Simulation summary

With GGA-PBEsol, we obtain for SrNiCoSn2 (P4/nmm) (-1% biaxial strain in the (001) plane) a theoretical electronic band gap of 0.00 eV.
Calculations on tetragonal Mg5PdIn2 (I4/mmm) (under biaxial strain of +1% in the (001) plane, other dimensions fixed) with GGA-PBEsol yield a theoretical electronic band gap of 0.00 eV.
Calculations on trigonal Ni3Cu6Sn2Bi (P3m1) with HSE yield a theoretical electronic band gap of 0.00 eV.
Calculations on YAB (YAl3B4O12) (4 GPa) with HSE12s yield a theoretical electronic band gap of 7.84 eV. In experiments on YAl3B4O12 (R32) at ambient pressure, the optical gap is 7.29 eV (vacuum-ultraviolet transmission cutoff).
Calculations on tetragonal MgCdZn2S4 (I-4m2) with PBEsol+U yield a theoretical electronic band gap of 0.00 eV.
With HSE06+D3, we obtain for tetragonal CBrN (I4mm) (2 GPa) a theoretical electronic band gap of 5.87 eV.
With HSE03, we obtain for Ag2Te2Se (C2/m) (-4.5% biaxial strain in the (001) plane) a theoretical electronic band gap of 0.00 eV.
With r²SCAN, we obtain for Sm3InO (Pm-3m) a theoretical electronic band gap of 0.00 eV.
With HSE, we obtain for PdS2O5 (C2/c) (+2.4% biaxial strain in the (010) plane, other dimensions held) a theoretical electronic band gap of 2.50 eV.
Calculations on tetragonal MgPd2Ag (P4/mmm) with HSE yield a theoretical electronic band gap of 0.00 eV.
With r²SCAN, we obtain for monoclinic Sr3Cd2P4 (C2/m) a theoretical electronic band gap of 0.00 eV.
With HSE06@PBE, we obtain for monoclinic GeSnO4 (C2) (2.5 GPa) a theoretical electronic band gap of 3.11 eV.
Calculations on Li2MgI4 (Cmmm) with HSE yield a theoretical electronic band gap of 4.41 eV.
With PBE0, we obtain for triclinic As2S7 (P-1) (same cell size and shape as P2S7) a theoretical electronic band gap of 2.73 eV.
With rev-vdW-DF2, we obtain for hexagonal NbS (P-6m2) (uniaxially strained by +1.5% along [1-100]) a theoretical electronic band gap of 0.00 eV.
Calculations on C2Cl4N3P (Cmcm) (at 1 GPa) with evGW0@r2SCAN yield a theoretical electronic band gap of 6.47 eV.
Calculations on orthorhombic Co2Ag3Cu3 (Amm2) (+1.5% shear, axes [010] and [001]) with PBEsol+DMFT yield a theoretical electronic band gap of 0.00 eV.
Calculations on Pd7Al (Fm-3m) with HSE yield a theoretical electronic band gap of 0.00 eV.
Calculations on triclinic C10H11NTe (P-1) (1 GPa) with r2SCAN+D4+SOC yield a theoretical electronic band gap of 2.92 eV.
With GGA-PBEsol, we obtain for rhombohedral SrIn2As2 (R-3m) (same cell size and shape as SrAl2As2) a theoretical electronic band gap of 0.28 eV.
Calculations on tetragonal ScPt2Ni (I4/mmm) with HSE yield a theoretical electronic band gap of 0.00 eV.
Calculations on monoclinic Hg3STe2 (C2) (C2 ordering, 48% unlike pairs) with r2SCANh yield a theoretical electronic band gap of 1.85 eV.
With HSE, we obtain for trigonal Tl2LiMnH6 (P-3m1) (same cell size and shape as Cs2LiMnH6) (remark: doubtful) a theoretical electronic band gap of 1.20 eV.
With OFR2, we obtain for hexagonal CaNi3Si2 (P6/mmm) (-2% biaxial strain parallel to (10-10)) a theoretical electronic band gap of 0.00 eV.
Calculations on SrMgSn2Se4 (Imma) (Imma order with 62% unlike pairs) with mBEEF (remark: doubtful: so small a gap may close between the k-points) yield a theoretical electronic band gap of 0.03 eV.
Calculations on orthorhombic C6H2Br2N2O (P212121) with r2SCAN+D3(BJ)-ATM yield a theoretical electronic band gap of 2.06 eV.
With M06, we obtain for orthorhombic Ag2SbGaSe4 (Fmm2) a theoretical electronic band gap of 1.55 eV.
Calculations on post-perovskite MgGeO3 (Cmcm) with optB88-vdW yield a theoretical electronic band gap of 2.10 eV. In the lab, MgGeO3 (Pbca) shows an optical gap of 5.68 eV (polycrystal, 295 K, diffuse reflectance).
Calculations on Pb3NiN2O (P4/mmm) with GGA-PBEsol yield a theoretical electronic band gap of 0.00 eV.
With HSE, we obtain for monoclinic Pb3Sn2CdTe6 (C2/m) a theoretical electronic band gap of 0.43 eV.
With HSE, we obtain for trigonal CoPtNi2Si5 (P3m1) a theoretical electronic band gap of 0.00 eV.
Calculations on Se (P21) with HSEsol yield a theoretical electronic band gap of 0.95 eV. Measurements on Se (hexagonal tellurium structure) find a band gap of 1.8 eV (298 K).